First-principles data

With HSE06 hybrid DFT, we obtain for TaCdZnN3 (Cm) (1 + 1 superlattice) a hole conductivity effective mass (directional harmonic mean) of 1.243 mₑ.
With MACE-MPA-0 (machine-learned potential), we obtain for antiperovskite Sc3InC (Pm-3m) a formation energy of -0.70 eV/atom.
Calculations on Ru2Mn2ScLuSi4 (C222) with DFT (PBEsol) yield a net magnetization of 0.53 μB per atom.
With SevenNet-l3i5 (machine-learned potential), we obtain for Pd4YCaSi2P2 (P4mm) (1 + 1 superlattice) a bulk modulus B of 125 GPa.
With r²SCAN+D3(BJ), we obtain for 1T-PtSe2 (P-3m1) a formation energy of -0.45 eV/atom.
Calculations on Ga4Se3STe2 (Cm) with SevenNet-l3i5 (machine-learned potential) yield a mean atomic volume of 29.6 Å³ per atom.
With HSE06 hybrid DFT, we obtain for ZnSnGePBi (P1) a mean atomic volume of 25.0 Å³ per atom.
Calculations on AlCsAsH (P3m1) with r2SCAN meta-GGA (remark: doubtful) yield a CBM effective mass of 0.22 mₑ.
With DFT (PBEsol), we obtain for Sr2La2CoRh (C2/m) (2 + 2 superlattice) a formation energy of -0.20 eV/atom.
With r2SCAN meta-GGA, we obtain for ordered CaGa2Sn0.5Ge0.5 (Cmmm) a DOS within ~0.4 eV of E_F of 0.403 states/eV per atom.
With r²SCAN+SOC, we obtain for AlB2-type NbB2 (P6/mmm) a mean atomic volume of 9.2 Å³ per atom.
With N12, we obtain for BiInTeSe (R3m) (1 + 1 superlattice) a θ_D from the mean sound velocity of 169.5 K.
With HISS, we obtain for a two-dimensional (2D) nanosheet of ZnSnS2 (two layers, parallel, S over a hollow) (remark: doubtful) a WF of 3.20 eV.
Calculations on a two-dimensional (2D) nanosheet of ZnPbSeTe (two layers, turned 180°, Se over Te) with r²SCAN+D3(BJ) yield a bilayer E_bind per unit area of 0.160 J/m².
Calculations on ScSb (P63/mmc) with mBEEF (remark: doubtful: it includes the strain energy of another functional's geometry) yield a formation energy of -1.02 eV/atom. Experiment gives ScSb (Fm-3m) a formation enthalpy of -224 kJ/mol (298 K, direct synthesis calorimetry).
With DFT-LDA, we obtain for CuCo4Nb (F-43m) a DOS within ~0.4 eV of E_F of 1.327 states/eV per atom, an electron spin polarization in an energy window around E_F of -43.57 % and a maximum local spin moment of 0.747 Bohr magnetons.